{"compound": "Sr3GeO", "space_group": "Pnma", "system": "-1.2% uniaxial strain along [010]", "method": "evGW0@r²SCAN", "remark": "doubtful: the k-mesh, or the interpolation on it, may be too coarse", "calculated smallest direct gap [eV]": 0.807}
{"compound": "ordered Ba0.25Ca0.75GeO3", "space_group": "Pm", "method": "LC-ωPBE", "calculated smallest direct gap [eV]": 8.621}
{"compound": "La2Zr2O7", "space_group": "Fd-3m", "system": "+2.4% biaxial strain in the (111) plane", "method": "r²SCAN", "calculated smallest direct gap [eV]": 4.470}
{"compound": "Bi2SSe2", "space_group": "C2/m", "system": "pressurized to 0.5 GPa", "method": "r²SCAN+rVV10", "calculated smallest direct gap [eV]": 1.222}
{"compound": "C14H14N4S6", "space_group": "P-1", "method": "HSE06+D3(BJ)", "calculated smallest direct gap [eV]": 1.198}
{"compound": "GaAlSe3", "space_group": "Cmc21", "system": "+2% uniaxial deformation along [001]", "method": "HSE06+D3(BJ)", "calculated smallest direct gap [eV]": 1.769}
{"compound": "Sn3TiS4Se4", "space_group": "P2/m", "method": "r²SCAN+D3(BJ)", "calculated smallest direct gap [eV]": 0.628}
{"compound": "wurtzite InN", "space_group": "P63mc", "system": "+2.25% shear strain between [1-100] and [11-20]", "method": "HSE", "calculated smallest direct gap [eV]": 0.683, "energy relative to the unstrained cell [meV/atom]": 1.492, "shear stress [GPa]": 1.398, "experimental value": "unstrained InN (P63mc): band gap = 0.7 eV (approximate)"}
{"compound": "WAlO4", "space_group": "C2/m", "method": "r²SCAN", "calculated smallest direct gap [eV]": 1.454}
{"compound": "InGa6As7", "space_group": "R3m", "system": "on the lattice of InGa6P7", "method": "PBEsol+D3", "calculated smallest direct gap [eV]": 0.838}
{"compound": "2H-ScCuO2", "space_group": "P63/mmc", "method": "HSE", "calculated smallest direct gap [eV]": 3.800, "experimental value": "ScCuO2 (3-layer polytype, R-3m): optical gap = 3.88 eV (powder, UV-vis absorption spectra)"}
{"compound": "La2WO6", "space_group": "Pmn21", "system": "-0.75% equibiaxial strain in (001)", "method": "HSE", "calculated smallest direct gap [eV]": 4.371, "hole mass (harmonic mean over directions) [m_e]": 2.505}
{"compound": "SnV2O6", "space_group": "C2/c", "method": "HSE", "calculated smallest direct gap [eV]": 0.873, "median energy of the optical transitions [eV]": 3.200}
{"compound": "ordered Ga0.8Al0.2P", "space_group": "I-4m2", "system": "pressurized to 6 GPa", "method": "HSE", "calculated smallest direct gap [eV]": 2.180, "median energy of the optical transitions [eV]": 5.627}
{"compound": "brannerite-type ZnV2O6", "space_group": "C2/m", "system": "+1.5% biaxial strain in the (010) plane", "method": "r²SCAN0", "calculated smallest direct gap [eV]": 4.719, "experimental value": "unstrained ZnV2O6 (C2/m): smallest direct gap = 2.6 eV (powder, diffuse reflectance)"}
{"compound": "HfZr2SiO8", "space_group": "Immm", "method": "TASK", "calculated smallest direct gap [eV]": 3.976}